According to PBEsol, Al$_2$ScSi$_2$ in P-3m1 has an electron-phonon resistivity at 300 K of 15 μΩ-cm.
According to r²SCAN, Ni$_2$La$_2$I in Ama2 has an electron-phonon resistivity at 300 K of 151 μΩ-cm.
At the r²SCAN level, AlGaYb in P6$_3$mc shows an electron-phonon resistivity at 300 K of 18 μΩ-cm.
At the PBEsol level, trigonal NaZr2CO2 in P-3m1 shows an electron-phonon resistivity at 300 K of 26 μΩ-cm.
According to r²SCAN, MgSc$_2$H$_2$ in I4/mmm has an electron-phonon resistivity at 300 K of 22 μΩ-cm.
At the r²SCAN level, GaIr$_2$Mg in Fm-3m shows an electron-phonon resistivity at 300 K of 3 μΩ-cm.
According to r²SCAN, NiSc in Pm-3m has an electron-phonon resistivity at 300 K of 8 μΩ-cm.
According to PBEsol, Zn$_2$Y in Imma has an electron-phonon resistivity at 300 K of 34 μΩ-cm.
At the r²SCAN level, AlNaSi in P4/nmm shows an electron-phonon resistivity at 300 K of 140 μΩ-cm. Experimentally, AlNaSi (P4/nmm) has a resistivity of 19700 μΩ cm (tetragonal anti-PbFCl type, along c, 300 K, electrical transport).
At the r²SCAN level, Ga$_2$NiLi in Fm-3m shows an electron-phonon resistivity at 300 K of 7 μΩ-cm.
At the PBEsol level, IrLa$_2$I in P-3m1 shows an electron-phonon resistivity at 300 K of 67 μΩ-cm.
According to PBEsol, AlTiOs$_2$ in Fm-3m has an electron-phonon resistivity at 300 K of 16 μΩ-cm.
At the PBEsol level, CaLu2PbPo2 in P-3m1 shows an electron-phonon resistivity at 300 K of 52 μΩ-cm.
According to PBEsol, V2Os in I4/mmm has an electron-phonon resistivity at 300 K of 9 μΩ-cm.
According to r²SCAN, SnZnK$_7$Rb in P3m1 has an electron-phonon resistivity at 300 K of 7 μΩ-cm.
According to r²SCAN, Al$_9$Rh$_2$Ba in P6/mmm has an electron-phonon resistivity at 300 K of 17 μΩ-cm.
According to PBEsol, NiCaPH in P4/nmm has an electron-phonon resistivity at 300 K of 29 μΩ-cm.
At the PBEsol level, Ag$_4$O in P-43m shows an electron-phonon resistivity at 300 K of 49 μΩ-cm.
At the r²SCAN level, NiAs-type aluminum monophosphide in P6$_3$/mmc shows an electron-phonon resistivity at 300 K of 35 μΩ-cm.
According to PBEsol, GaTa$_3$B$_4$ in P-6m2 has an electron-phonon resistivity at 300 K of 11 μΩ-cm.
According to PBEsol, NbTc2Ge in Fm-3m has an electron-phonon resistivity at 300 K of 16 μΩ-cm.
At the r²SCAN level, LaRu2GeAs in I4mm shows an electron-phonon resistivity at 300 K of 27 μΩ-cm.
According to r²SCAN, BePd$_2$Mg in P4/mmm has an electron-phonon resistivity at 300 K of 5 μΩ-cm.
At the PBEsol level, Mg2Cu2GeSi in P4mm shows an electron-phonon resistivity at 300 K of 8 μΩ-cm.
At the PBEsol level, Mg2PdPt in P4/mmm shows an electron-phonon resistivity at 300 K of 3 μΩ-cm.
At the PBEsol level, AlPd$_5$P in P4/mmm shows an electron-phonon resistivity at 300 K of 13 μΩ-cm.
At the r²SCAN level, ZnCu$_2$Pt in P4/mmm shows an electron-phonon resistivity at 300 K of 4 μΩ-cm.
At the r²SCAN level, Ir$_2$LiGe in Fm-3m shows an electron-phonon resistivity at 300 K of 3 μΩ-cm.
At the r²SCAN level, TiZr$_3$Sb$_2$ in P-4m2 shows an electron-phonon resistivity at 300 K of 31 μΩ-cm.
According to r²SCAN, Ni$_2$HfSi$_2$ in I4/mmm has an electron-phonon resistivity at 300 K of 12 μΩ-cm.
According to r²SCAN, PtLiH$_2$ in R-3m has an electron-phonon resistivity at 300 K of 4 μΩ-cm.
According to r²SCAN, NiLaGe$_3$ in I4mm has an electron-phonon resistivity at 300 K of 15 μΩ-cm.